- Sr₂InTaO₆ (space group C2/m), +3% biaxial strain in the (100) plane: PBE energy relative to the unstrained cell 19.92 meV/atom, mean in-plane stress, positive in tension 7.404 GPa
- ZnTe (space group P63/mmc), at 1 GPa: r²SCAN density of states within about 0.2 eV of the Fermi level 0.227 states/eV per atom, mean Fermi velocity 5.627 10⁵ m/s
- HfGeSi₂O₈ (space group I-4m2): PBEsol volume 10.1 Å³/atom
- B5N2P3 (space group Imm2): r²SCAN mean electron mass 0.33 m_e
- VSnS₄ (space group P3m1): WC net moment 0.17 μB/atom
- CuSn₂ZnO₄ (space group P4mm): LDA (remark: doubtful: it includes the strain energy of another functional's geometry) energy of formation -1.07 eV/atom
- Sr₂AlTaO₆ (space group P4/mmm), +1.5% biaxial strain in the (001) plane, other dimensions held: r²SCAN energy relative to the unstrained cell 7.417 meV/atom, mean in-plane stress, positive in tension 6.691 GPa
- ε-GaTe: SevenNet-0+D3(BJ) (machine-learned potential) volume 30.0 Å³/atom; vs expt.: GaTe (C2/m): volume = 29.94 Å³/atom (diffraction)
- HfPtSe4 (space group C2/m), -1% biaxial strain in the (100) plane: r²SCAN+D3(BJ) longest distance from Se to its first shell of neighbours 2.657 Å, strain normal to the (100) plane 0.789 %
- ordered Ga₀.₇₅Al₀.₂₅P₀.₂₅Sb₀.₇₅ (space group Cm): WC volume 26.9 Å³/atom
- ordered Sn₀.₅Ge₀.₂₅Si₀.₂₅O₂ (space group I-4): RPBE computed band gap 1.48 eV
- HfN (space group P63/mmc), -0.8% uniaxial strain along [0001]: r²SCAN (remark: doubtful) mean Fermi velocity 7.059 10⁵ m/s
- orthorhombic BaTiO₃, -1% biaxial strain in the (001) plane: PBE volume 13.4 Å³/atom; vs expt.: unstrained BaTiO3 (Amm2): volume = 12.85 Å³/atom (diffraction)
- Ba₂TiSnO₆ (space group P4/mmm), -1.2% uniaxial strain along [001]: PET-MAD-S 1.6 (machine-learned potential) energy relative to the unstrained cell 1.655 meV/atom, uniaxial stress, positive in tension -3.304 GPa
- Ga₂O₃ (space group R-3): HSE06@PBE computed smallest direct gap 4.583 eV; vs expt.: Ga2O3 (β, C2/m): smallest direct gap = 4.9 eV (ARPES)
- Co₃Pd₃In₂Bi₂ (space group Pmm2), on the lattice of Co3Ag3In2Bi2: PBEsol density of states within about 0.2 eV of the Fermi level 0.889 states/eV per atom, spin polarisation near the Fermi level -29.39 %, largest spin moment on one atom 1.447 μB